Simulation summary

[r2SCAN meta-GGA] VFeN2 (space group P-4m2), -3% uniaxial strain along [100]: net moment = 0.75 μB/atom
[PET-MAD-S 1.6 (machine-learned potential)] Pd (space group Fm-3m): volume = 14.9 Å³/atom; vs measured: volume = 14.71 Å³/atom (diffraction)
[HSE06 hybrid DFT] trigonal MoSe4Te4W3 (space group P3m1): calculated band gap = 0.57 eV
[GGA-PBEsol] tetragonal GeN4Si2Sn (space group I-4): volume = 12.6 Å³/atom
[PW91] hexagonal AlGaIn2S6 (space group P-6m2): mean electron mass = 0.10 m_e
[revPBE] Ba2CaOsO6 (space group Fm-3m), +0.75% biaxial strain in the (111) plane: density of states within about 0.2 eV of the Fermi level = 0.462 states/eV per atom, spin polarisation near the Fermi level = 88.52 %, largest spin moment on one atom = 0.837 μB, energy relative to the unstrained cell = 0.918 meV/atom, mean in-plane stress, positive in tension = 1.258 GPa
[DFT-LDA] Heusler AlMnNi2, uniaxially strained by +3% along [001]: density of states within about 0.2 eV of the Fermi level = 0.712 states/eV per atom, mean Fermi velocity = 3.945 10⁵ m/s, spin polarisation near the Fermi level = -34.27 %, largest spin moment on one atom = 3.074 μB
[MACE-MPA-0 (machine-learned potential)] monoclinic In6N5P (space group Cm): lowest optical phonon at the zone centre (negative if imaginary) = 60.11 cm⁻¹
[r2SCAN meta-GGA] orthorhombic HfO5Sc2 (space group Cmc21) (remark: doubtful: it includes the strain energy of another functional's geometry): energy of formation = -3.89 eV/atom
[GGA-PBE] tetragonal Co9NbTa2 (space group P4/mmm), under an applied pressure of 15 GPa: change in volume = -5.316 %
[GGA-PBE] orthorhombic ditantalum pentoxide (Ta2O5) (space group Pmmn), ε_biax = +0.75% in the (010) plane: mean electron mass = 0.49 m_e
[GGA-PBEsol] orthorhombic magnesium silicon nitride (space group Pna21), shear strain of +2.4% between the [001] and [010] directions: mean electron mass = 0.35 m_e
[GGA-PBEsol] orthorhombic Ga2GeMgN4 (space group Pmm2), ε_biax = -2% in the (001) plane (remark: without LO-TO splitting): top optical phonon = 768 cm-1
[GGA-PBE] rhombohedral CaF2I2Mg (space group R-3m), keeping the CaCdF2I2 lattice: mean distance to the nearest neighbour = 2.362 Å, mean distance from the Mg site to its 2 nearest neighbours = 2.603 Å
[PET-OMat-S (machine-learned potential)] CuPt-ordered In0.5Ga0.5Sb, ε_biax = -1.5% in the (0001) plane (remark: without LO-TO splitting): top optical phonon = 197 cm-1
[PBE+D3(BJ)] demicheleite-(Br) (bismuth thiobromide), ε_biax = +2% in the (010) plane: calculated band gap = 1.97 eV; vs measured: unstrained BiSBr (Pnma): band gap = 1.95 eV (experimental value quoted from Springer Materials)
[GGA-PBE] SSeZr, 2D sheet: hole mass (harmonic mean over directions) = 0.211 m_e
[rVV10] hexagonal tungsten monophosphide (WP) (space group P-6m2), uniaxially strained by +1% along [11-20]: volume = 15.1 Å³/atom; vs measured: unstrained WP (Pnma): volume = 14.39 Å³/atom (diffraction)
[GW (G₀W₀@PBEsol)] tetragonal ordered Hf0.25Zr0.75O2 (space group P-4m2), ε_biax = +2.25% in the (100) plane: calculated band gap = 5.75 eV
[GGA-PBE] tetragonal O2PbSV (space group P4/mmm), under an applied pressure of 3 GPa: net moment = 0.20 μB/atom
[DFT-LDA] tetragonal Ge2PbSi (space group P-4m2), ε_biax = -1% in the (001) plane: density of states within about 0.2 eV of the Fermi level = 0.056 states/eV per atom, energy relative to the unstrained cell = 1.803 meV/atom, mean in-plane stress, positive in tension = -1.132 GPa
[GGA-PBEsol] monoclinic ordered In0.5Ga1.5O3 (space group Cm), ε_biax = -0.5% in the (010) plane: volume = 11.6 Å³/atom
[HSE06@PBE] monoclinic ordered GeS0.125Se0.875 (space group Cm), uniaxially strained by -1.5% along [010]: calculated band gap = 1.30 eV
[rev-vdW-DF2] AlN, sheet, -1.6% biaxial strain in its plane: energy relative to the unstrained cell = 15.02 meV/atom, mean in-plane stress, positive in tension = -3.667 N/m
[GGA-PBEsol] orthorhombic Fe2Ni2PdPt3 (space group Pmmm): net moment = 1.19 μB/atom
[SevenNet-l3i5 (machine-learned potential)] Zn2SnGeO6 (space group R3): volume = 10.9 Å³/atom
[GGA-PBE] hexagonal MoReTe4 (space group P-6m2): density of states within about 0.2 eV of the Fermi level = 0.621 states/eV per atom
[GFN1-xTB (tight binding)] GaInN2 (space group R-3m), -2.4% biaxial strain in the (0001) plane: energy relative to the unstrained cell = 9.657 meV/atom, mean in-plane stress, positive in tension = -5.323 GPa
[GGA-PBE] hexagonal La3Pt (space group P63/mmc) (remark: doubtful): density of states within about 0.2 eV of the Fermi level = 1.318 states/eV per atom
[HSEsol] orthorhombic Ga2InN7Sc2Y2 (space group Imm2), ε_biax = +2% in the (010) plane: calculated band gap = 2.03 eV
[GGA-PBE] monoclinic LaO8ScTa2 (space group C2), keeping the LaYTa2O8 lattice: mean distance to the nearest neighbour = 1.995 Å, mean distance from the Sc site to its 8 nearest neighbours = 2.407 Å
[GGA-PBEsol] AgCl6InRb2 double perovskite (space group Fm-3m): volume = 27.3 Å³/atom